Calculated properties

[hybrid DFT (HSE06)] RuSi [Immm]: V/N = 13.1 Å³/atom
[DFT-PBEsol] Au3FrS2 [No. 12]: V/N = 29.4 Å³/atom
[DFT (LDA)] Pb4S3Te [No. 38] (remark: doubtful): V/N = 26.9 Å³/atom
[PET-OMat-S (machine-learned potential)] AlMgPt6 [No. 225]: V/N = 15.3 Å³/atom
[PET-OMat-S (machine-learned potential)] Ti2ZrScP2 [No. 107]: V/N = 16.5 Å³/atom
[r²SCAN+SOC] Y2Sb [No. 129]: V/N = 28.3 Å³/atom
[PET-OMAD-S (machine-learned potential)] Lu3CuSb2Te2 [No. 115]: V/N = 34.9 Å³/atom
[DFT-PBEsol] Sc3SeS2 [No. 71]: V/N = 17.9 Å³/atom
[DFT (r2SCAN)] L12 TiAl3 [Pm-3m], -0.5% biaxial strain in the (001) plane: V/N = 15.4 Å³/atom
[DFT (r2SCAN)] ScRh3 [Pm-3m]: V/N = 14.8 Å³/atom [experimental value: volume = 14.81 Å³/atom (diffraction)]
[DFT (r2SCAN)] MgCd4S2Se3 [Imm2], -3% biaxial strain in the (001) plane: V/N = 26.3 Å³/atom
[r²SCAN+D4] AlGa3NSb3 [No. 6]: V/N = 22.9 Å³/atom
[PET-OMat-S (machine-learned potential)] Ga3NPSb [No. 1]: V/N = 19.7 Å³/atom
[PET-OMAD-S (machine-learned potential)] MgGeN2 [R-3m], +3% biaxial strain in the (10-10) plane: V/N = 9.9 Å³/atom
[r²SCAN+D3(BJ)-ATM] Cu3Mg2Sb [No. 166]: V/N = 16.1 Å³/atom
[PET-MAD-S 1.6 (machine-learned potential)] AlIn5P4As2 [No. 156], (0001) biaxial strain, ε = +2.4%: V/N = 26.6 Å³/atom